Simulation summary

formula, space group, case, method, V/N [Å^3/atom], experiment
Zr5CN4, C2/m, -, PBEsol, 12.0, -
2H-copper aluminum dioxide, No. 194, -2.4% biaxial strain parallel to (0001), rigid-ion Morse (force field), 9.4, unstrained CuAlO2 (P63/mmc): volume 9.99 Å³/atom (diffraction)
YZnIn, No. 74, +1.5% [010] uniaxial strain, PBE, 22.6, -
Al5P4As, No. 44, -2% [100] uniaxial strain, r2SCAN, 20.8, -
hexagonal barium zirconium selenide, No. 194, -, MACE-MPA-0 (machine-learned potential), 29.5, -
triiron aluminide, No. 225, at 2.5 GPa, WC, 11.3, -
CdZnW2O8, No. 3, +3% [010] uniaxial strain, PBEsol, 11.9, -
Ag2SeP, No. 166, at 5 GPa, PBEsol, 17.5, -
LiRuIn2, No. 225, -, PET-OMat-S (machine-learned potential), 17.4, volume 16.69 Å³/atom (diffraction)
Ti3Ta2Al11, P4mm, +3.6% uniaxial strain along [100], EAM (force field), 17.1, -
Zn2STe, P3m1, P3m1 order with 38% unlike pairs, LDA, 22.9, -
Sb8Se3S, P3m1, -, PBE+D3(BJ), 26.9, -